{"compound": "Zr3SiN", "space_group": "Cmcm, #63", "method": "DFT (PBEsol)", "calculated band-gap energy [eV]": 0.0}
{"compound": "NbRhAu", "space_group": "I4mm, #107", "method": "HSE06 hybrid DFT", "calculated band-gap energy [eV]": 0.0}
{"compound": "Cu3Sn", "space_group": "P63/mmc, #194", "system": "(10-10) surface, thickness t = 14.3 Å", "method": "HISS", "calculated band-gap energy [eV]": 0.0, "expt.": "bulk Cu3Sn (Cmcm): band gap = 0 eV (metallic, no gap)"}
{"compound": "ordered InP0.5Sb0.5", "space_group": "P21/m, #11", "system": "(010) surface, thickness t = 11.0 Å", "method": "r2SCAN+D3(BJ)", "calculated band-gap energy [eV]": 0.0}
{"compound": "GaMoO4F", "space_group": "P4/nmm, #129", "method": "HSEsol", "calculated band-gap energy [eV]": 4.4}
{"compound": "Ca2PbBr6", "space_group": "C2/m, #12", "method": "HISS+SOC", "calculated band-gap energy [eV]": 4.0}
{"compound": "Al5P3AsSb", "space_group": "R3m, #160", "system": "(11-20) surface, thickness t = 6.0 Å", "method": "HSE06 hybrid DFT", "calculated band-gap energy [eV]": 0.6}
{"compound": "KLi2As", "space_group": "R-3m", "method": "HSE06 hybrid DFT", "calculated band-gap energy [eV]": 1.1}
{"compound": "RbAgO2", "space_group": "C2/c, #15", "system": "(100) surface, thickness t = 9.8 Å", "method": "HISS", "calculated band-gap energy [eV]": 2.8}
{"compound": "Ta4AuC2As", "space_group": "P-6m2, #187", "method": "HISS", "calculated band-gap energy [eV]": 0.0}
{"compound": "Ga3NPAs", "space_group": "Imm2", "system": "(010) surface, 5.5 Å film", "method": "HSE06 hybrid DFT", "calculated band-gap energy [eV]": 0.6}
{"compound": "Mg2Cd3STe4", "space_group": "Cm", "system": "(010) surface, 6.7 Å film", "method": "HISS+SOC", "calculated band-gap energy [eV]": 2.8}
{"compound": "Ti2MoAu", "space_group": "Fm-3m, #225", "method": "HISS", "calculated band-gap energy [eV]": 0.0}
{"compound": "ordered In0.6Al0.4Sb", "space_group": "I-4m2, #119", "system": "(100) surface, thickness t = 6.8 Å", "method": "DFT (PBEsol)", "calculated band-gap energy [eV]": 0.0}
{"compound": "Ag2Cu2TeO6", "system": "slab cut parallel to the (010) plane, approximately 9 Å thick, indexed in the unit cell of the ordered structure", "method": "r2SCAN meta-GGA", "remark": "not the ground state; doubtful: so small a gap may close between the k-points", "calculated band-gap energy [eV]": 0.1}
{"compound": "PdNiGe2", "space_group": "P21/m", "method": "OFR2", "calculated band-gap energy [eV]": 0.0}